We ran LDA on Pb<sub>2</sub>MgI<sub>6</sub> (space group C2/m) and found that its electron effective mass is 0.43 m_e.

We ran PBEsol on HfTiCN (space group P4/mmm) and found that its density of states within about 0.2 eV of the Fermi level is 0.283 states/eV per atom, its mean Fermi velocity is 6.898 10⁵ m/s, its shear modulus (Hill average) is 202.5 GPa, its Young's modulus (Hill average) is 488.3 GPa, its elastic constant C11 is 558.8 GPa and its elastic constant C12 is 188.4 GPa.

When NiCe (space group R-3m) is calculated with RPA@r²SCAN (remark: doubtful: it includes the strain energy of another functional's geometry), the energy relative to the Cmcm structure is 325.0 meV/atom.

We ran vdW-DF2 on Al<sub>3</sub>Ru<sub>3</sub>NbTi (space group Pmm2) and found that its density of states within about 0.2 eV of the Fermi level is 0.743 states/eV per atom.

We ran HSE06 on Al<sub>5</sub>CoPt<sub>4</sub> (space group P4/mmm) and found that its theoretical band gap is 0.00 eV.

We ran PBEsol on PtMgF<sub>6</sub> (space group P-31c) (remark: without LO-TO splitting) and found that its highest zone-center phonon is 642 cm-1.

When CuMnZr<sub>2</sub> (space group P4/mmm) (P4/mmm order with 67% unlike pairs) is calculated with r2SCAN, the volume is 16.6 Å³/atom.

When InZn<sub>2</sub>AgSc<sub>4</sub> (space group R-3m) is calculated with r2SCAN, the lattice constant a is 4.834 Å, the lattice constant c is 23.68 Å, the density is 5.545 g/cm³ and the mean distance to the nearest neighbour is 2.902 Å.

We ran LAK on Hf2Sn (space group P63/mmc) and found that its density of states within about 0.2 eV of the Fermi level is 0.362 states/eV per atom.

When Cu<sub>4</sub>ScGd (space group P2<sub>1</sub>/m) is calculated with HSE12s, the magnetic moment is 1.26 μB/atom.

We ran LAK on La<sub>4</sub>SeS<sub>3</sub>O<sub>4</sub> (space group Cm) (at 2 GPa) and found that its theoretical smallest direct gap is 2.481 eV.

When Ni<sub>7</sub>Pd<sub>3</sub> (space group C2/m) is calculated with PBEsol+DMFT, the largest lasting moment of a d shell in the paramagnet is 0.472 μB, the largest instantaneous moment of a d shell is 1.047 μB and the mass enhancement of the quasiparticles is 2.684.

We ran PET-MAD-S 1.6 (machine-learned potential) on In3GaAsSb3 (space group Pm) and found that its volume is 31.6 Å³/atom.

We ran PBEsol on CrMo<sub>2</sub>NbN<sub>4</sub> (space group P3m1) (on the lattice of HfMo2CrN4) and found that its density of states within about 0.2 eV of the Fermi level is 0.547 states/eV per atom.

We ran MS2 on TiCoGe (space group P-62m) (at 10 GPa) and found that its density of states within about 0.2 eV of the Fermi level is 0.553 states/eV per atom, its spin polarisation near the Fermi level is 8.50 % and its largest spin moment on one atom is 0.732 μB.

When 3R-TaSe<sub>2</sub> (at 6 GPa) is calculated with HISS, the theoretical band gap is 0.00 eV. In the lab, TaSe2 (R3m) at ambient pressure shows a band gap of 0 eV (a metal, no gap).

When AlMn (space group Pm-3m) is calculated with MN12-SX, the density of states within about 0.2 eV of the Fermi level is 0.315 states/eV per atom, the spin polarisation near the Fermi level is -32.99 % and the largest spin moment on one atom is 3.463 μB. When AlMn (τ, P4/mmm) is measured, the ordered moment is 1.94 μB (for Mn).

When SnNb<sub>3</sub>O<sub>8</sub> (space group P2) is calculated with r2SCAN, the reflectance at 589 nm is 24.51 %, the refractive index at 589 nm is 2.671, the extinction coefficient at 589 nm is 0.824, the refractive index at 193 nm is 1.833 and the extinction coefficient at 193 nm is 1.635.

When AlW<sub>5</sub>Ti<sub>6</sub> (space group Immm) (-1.5% uniaxial strain along [100]) is calculated with TM, the density of states within about 0.4 eV of the Fermi level is 1.144 states/eV per atom.

We ran r2SCAN on Ta5RuGe2 (space group P-4m2) and found that its density of states within about 0.2 eV of the Fermi level is 0.404 states/eV per atom.

When Nb<sub>3</sub>WS<sub>7</sub>Te (space group Pm) (at 1.5 GPa) is calculated with rev-vdW-DF2, the volume is 19.4 Å³/atom.

We ran r2SCAN on Sn<sub>2</sub>CuMgSb<sub>4</sub> (space group I-4) and found that its volume is 32.1 Å³/atom.

We ran r2SCAN on SnZnAg<sub>2</sub>S<sub>4</sub> (space group Ama2) and found that its theoretical band gap is 0.46 eV.

We ran r2SCAN on Al<sub>2</sub>PtCo<sub>3</sub>Ir<sub>2</sub> (space group Pmmm) and found that its density of states within about 0.2 eV of the Fermi level is 0.478 states/eV per atom, its spin polarisation near the Fermi level is -40.32 % and its largest spin moment on one atom is 1.972 μB.